PET-OMat-S (machine-learned potential) run on TiCd (P4/nmm, tetragonal) finished: atomic volume = 19.3 Å³ per atom [lab value: volume 18.88 Å³/atom (diffraction)]
LDA run on Sn2Ge2Te5Se3, sheet finished: density of states within about 0.4 eV of the Fermi energy = 0.495 states/eV per atom
PBE run on Sn2GeSeTe2 (P3m1) (remark: doubtful: it includes the strain energy of another functional's geometry) finished: formation enthalpy = -0.24 eV/atom
PBEsol run on LaCuCoGe2 (I-4m2), (100) surface, 6.2 Å film finished: net magnetic moment μ = 0.00 μB per atom
PBE run on RuIr2NiAl4 (R-3m, rhombohedral), (10-10) facet, slab thickness = 6.0 Å finished: work function φ = 4.60 eV
r²SCAN run on Hf2CN (Pm) finished: length of lattice vector a = 5.605 Å, lattice parameter b = 3.239 Å, lattice parameter c = 7.921 Å, β (conventional cell) = 90.01 °
PBE run on GaSn (P63/mmc, hexagonal), (10-10) facet, slab thickness = 11.5 Å finished: density of states within about 0.2 eV of the Fermi energy = 0.429 states/eV per atom
rev-vdW-DF2 run on ordered SnS0.5Se0.5 (Pmc21, orthorhombic), sheet, thickness 1 layer finished: calculated min. direct gap = 1.278 eV
LDA run on Ti3Ta3Al2C4 (P-3m1, trigonal), Ga_Al, doped with 16.7% gallium finished: density of states within about 0.4 eV of the Fermi energy = 0.298 states/eV per atom
PW91 run on Si3N4, (0001) film, about 7 Å thick finished: ionization potential (IP) = 5.82 eV
PBE0@PBE run on In2GaAlO6 (P-6m2, hexagonal), Ga_In^{0}, 30-atom simulation cell finished: calculated largest spacing between adjacent energy levels near the Fermi level = 3.778 eV, calculated E_gap (HOMO-LUMO) = 3.778 eV
PBE run on ordered Mg0.75Zn0.25F2 (Pmmm, orthorhombic), Zn_Mg^{0} (site 2 of 3), 36-atom simulation cell finished: average outward relaxation of the first-neighbor shell around the defect = 0.034 Å, maximum change in position of a host atom = 0.042 Å
PBE run on cubic cobalt diselenide, Te_Se, doped with 12.5% tellurium finished: density of states within about 0.4 eV of the Fermi energy = 0.597 states/eV per atom, spin polarisation in the vicinity of the Fermi level = 10.79 %, total spin moment per cell = 2.85 μ_B, maximum spin magnetic moment on a single atom = 0.902 μ_B
PBEsol run on monoclinic KH2N (P21/m, monoclinic) (remark: doubtful: it includes the strain energy of another functional's geometry) finished: formation enthalpy = -0.41 eV/atom [lab value: formation enthalpy -28.3 kcal/mol, or -0.307 eV/atom (298 K)]
EAM (force field) run on CoCuAl3 (P3m1, trigonal) finished: bulk modulus B_0 = 90 GPa
PBE run on In2GaAl2Sb5 (R3m, rhombohedral), (11-20) facet, slab thickness = 9.0 Å finished: electron affinity (EA) = 3.90 eV
PET-OMAD-S (machine-learned potential) run on PdZnAl4 (I422, tetragonal) finished: c44 = 22.92 GPa, Poisson's ratio (Voigt–Reuss–Hill average) = 0.366, polycrystalline longitudinal sound velocity = 5.380 km/s, transverse acoustic velocity v_T in polycrystalline form = 2.476 km/s, Debye temperature derived from elastic moduli = 331.0 K
r²SCAN run on TiNbRu4Al2 (R-3m), (10-10) surface, 3.7 Å film finished: work function φ = 4.23 eV
PBE+D3(BJ) run on 4H-tin disulfide (P63mc, hexagonal), sheet, 2-layer finished: calculated min. direct gap = 1.688 eV [lab value: bulk SnS2 (CdI2 type (C6), P-3m1): smallest direct gap 2.88 eV (direct transition, optical absorption)]
HSE06@PBE run on hexagonal gallium phosphide, (10-10) facet, slab thickness = 13.3 Å finished: electron affinity (EA) = 3.61 eV [lab value: GaP (F-43m): electron affinity 4 eV (300 K)]
r²SCAN run on K3ClI2 (P-3m1, trigonal), Te_I, 1 in every 8 substituted finished: total spin moment per cell = 1 μ_B
PBE+D3(BJ) run on Bi3SbTe6 (Pm, monoclinic), sheet, 2-layer (remark: doubtful) finished: ionization potential (IP) = 4.90 eV
r2SCAN+rVV10+SOC run on TeSe11 (C2, monoclinic) (remark: doubtful: it includes the strain energy of another functional's geometry) finished: ΔH_mix from the P3121 end members Te and Se = 2.680 meV atom⁻¹
r²SCAN run on Cd3S2Se (Imm2, orthorhombic) finished: formation enthalpy = -0.78 eV/atom
PBEsol run on AuSn2Sb2 (Aea2, orthorhombic), (100) facet, slab thickness = 9.9 Å finished: density of states within about 0.2 eV of the Fermi energy = 0.348 states/eV per atom
PBEsol run on SnGe4SeTe4 (Cm), Bi substituting for Te (site 1 of 4), 1 in 12 (remark: doubtful) finished: lattice parameter c = 17.52 Å
PBEsol run on HfZrSi2O8 (I-4m2, tetragonal), Li_i^{0}, 36-atom simulation cell, with respect to the elemental phases finished: E_form = 1.41 eV
PBEsol run on NiCu5 (C2/m), (010) surface, 7.5 Å film finished: surface energy per unit area = 1.96 J/m²
LDA run on cubic lithium iodide, (001) facet, slab thickness = 8.9 Å (remark: doubtful: it includes the strain energy of another functional's geometry) finished: surface energy per unit area = 0.19 J/m²
PET-MAD-S 1.6 (machine-learned potential) run on Hf4TiC5 (C2/m), (100) surface, 4.6 Å film finished: surface energy per unit area = 4.36 J/m²
PBEsol run on Li2AgIn (F-43m, cubic), Va_Ag^{0}, 32-atom simulation cell finished: density of states within about 0.4 eV of the Fermi energy = 0.333 states/eV per atom
vdW-DF-cx run on TaSnTe4 (P2/m, monoclinic), sheet, 2-layer finished: density of states within about 0.2 eV of the Fermi energy = 0.328 states/eV per atom